Computed values

- BaSnS$_{2}$ (#14): r2SCAN meta-GGA volume 29.7 Å³/atom; vs measured: volume = 28.57 Å³/atom (diffraction)
- AuPd$_{2}$Ge (#225): r2SCAN meta-GGA (remark: doubtful: it includes the strain energy of another functional's geometry) energy of formation -0.18 eV/atom
- ordered Ga$_{0.5}$Al$_{0.5}$P$_{0.5}$Sb$_{0.5}$ (#160), -1.5% biaxial strain in the (0001) plane: GGA-PBEsol (remark: doubtful) density of states within about 0.2 eV of the Fermi level 0.036 states/eV per atom
- Ga$_{2}$B$_{3}$N$_{3}$P$_{2}$ (#8): GGA-PBE mean electron mass 0.41 m_e
- K2CoAs2O7 (P-421m): PBE+U energy of formation -1.89 eV/atom
- Ag$_{2}$PdSn (#6), on the lattice of Ag2CuSn: GGA-PBE calculated band gap 0.00 eV
- Sn2GeSiO8 (Cmm2), +1.5% biaxial strain in the (010) plane: GGA-PBE lattice constant a 6.582 Å, lattice constant b 6.467 Å, lattice constant c 6.150 Å, density 5.913 g/cm³, mean distance to the nearest neighbour 1.902 Å, shortest distance from Ge to its first shell of neighbours 1.922 Å
- chalcopyrite CuInSe$_{2}$ (#122): GGA-PBE lattice constant a 5.869 Å, lattice constant c 11.81 Å, density 5.492 g/cm³, mean distance to the nearest neighbour 2.500 Å, shortest distance from Se to its first shell of neighbours 2.449 Å, longest distance from Se to its first shell of neighbours 2.652 Å; vs measured: a = 5.785, c = 11.56 Å (chalcopyrite, 298 K), density = 5.77 g/cm³ (chalcopyrite)
- CdZnV$_{2}$S$_{7}$ (#5): GGA-PBE (remark: doubtful: it includes the strain energy of another functional's geometry) energy of formation -0.50 eV/atom
- SnPb3C4 (P3m1): GGA-PBEsol density 9.270 g/cm³, mean distance to the nearest neighbour 2.238 Å, lattice constant a 3.677 Å, lattice constant c 12.06 Å, mean distance from the Pb site to its 4 nearest neighbours 2.269 Å
- GeSi$_{2}$ (#12), -1.5% biaxial strain in the (001) plane: Tersoff (force field) energy relative to the unstrained cell 6.190 meV/atom, mean in-plane stress, positive in tension -3.213 GPa
- TaCoW$_{2}$ (#216): GGA-PBEsol (remark: not the ground state; without LO-TO splitting) top optical phonon 200 cm-1
- GeSi5 (P2/m): PET-OMAD-S (machine-learned potential) energy of formation 0.00 eV/atom
- rock-salt CaS (Fm-3m), +2.4% biaxial strain in the (111) plane: PET-OMat-S (machine-learned potential) volume 24.1 Å³/atom; vs measured: unstrained CaS (Fm-3m): volume = 23.03 Å³/atom (diffraction)
- MnCuCoNi5 (Pmmm): SevenNet-0 (machine-learned potential) bulk modulus 148 GPa
- Sr$_{2}$HfSnO$_{6}$ (#12), +2% biaxial strain in the (001) plane: AM05 calculated band gap 3.83 eV
- SnGe3Se4 (Pm), -1% uniaxial strain along [100]: rev-vdW-DF2 lattice constant a 4.393 Å, lattice constant b 3.973 Å, lattice constant c 11.21 Å, density 5.540 g/cm³, mean distance to the nearest neighbour 2.615 Å, shortest distance from Sn to its first shell of neighbours 2.792 Å
- NaSb$_{3}$O$_{9}$ (#191), +2% biaxial strain in the (0001) plane: GGA-PBE (remark: doubtful) density of states within about 0.4 eV of the Fermi level 0.537 states/eV per atom, energy relative to the unstrained cell 11.82 meV/atom
- Te (Pm-3m): r2SCAN+rVV10 bulk modulus 57 GPa; vs measured: Te (hexagonal, P3121): bulk modulus = 23.02 GPa
- CrFeAlSb (#4), -1% uniaxial strain along [001]: GGA-PBE lattice constant a 4.933 Å, lattice constant b 5.066 Å, lattice constant c 4.896 Å, density 6.964 g/cm³, mean distance to the nearest neighbour 2.542 Å, shortest distance from Cr to its first shell of neighbours 2.599 Å
- cubic perovskite KZnF$_{3}$ (#221), -2.4% uniaxial strain along [001], other dimensions held: AM05 mean electronic relative permittivity 2.369, long-wavelength refractive index (mean over directions) 1.539, birefringence (extraordinary less ordinary index) -0.002; vs measured: unstrained KZnF3 (Pm-3m): refractive index = 1.53 (at 589 nm); unstrained KZnF3 (cubic perovskite, Pm-3m): electronic permittivity = 2.34
- cubic perovskite PbZrO$_{3}$: MS2 hole mass (harmonic mean over directions) 0.453 m_e
- ordered AgCl$_{0.5}$Br$_{0.5}$ (#129): HSE06@PBE calculated band gap 2.09 eV
- ordered ZnTe$_{0.75}$S$_{0.25}$ (#1): GGA-PBEsol volume 25.5 Å³/atom